First-principles data

MACE-MPA-0 (machine-learned potential) predicts that ScAlO3 (P21/m) (+1.5% biaxial strain in the (100) plane) has a V/N of 12.4 Å³/atom. Measurements on unstrained ScAlO3 (Pnma) find a volume of 9.30 Å³/atom (293 K, diffraction).